Calculated properties

At the r²SCANh level, monoclinic HfO2 (space group P21/c) shows a volume of 11.5 Å³/atom. As measured, it has a volume of 11.53 Å³/atom (diffraction).
According to r²SCAN0, BaY2F8 (space group C2/m) has a volume of 13.8 Å³/atom.
According to DFT (r2SCAN), Ba2Ir3O8 (space group C2/m) has a volume of 15.1 Å³/atom.
According to hybrid DFT (HSE06), Mg3Al4O9 (space group Cmm2) has a volume of 11.1 Å³/atom.
At the r²SCAN+rVV10 level, ZnAl2GeN4 (space group Pmn21) shows a volume of 10.8 Å³/atom.
According to DFT (r2SCAN), HgTl5Te2 (space group Pbam) has a volume of 32.0 Å³/atom.
According to DFT (r2SCAN), BiScS3 (space group Pnma) has a volume of 23.7 Å³/atom.
At the DFT (r2SCAN) level, gamma-LiFeO2 shows a volume of 8.9 Å³/atom.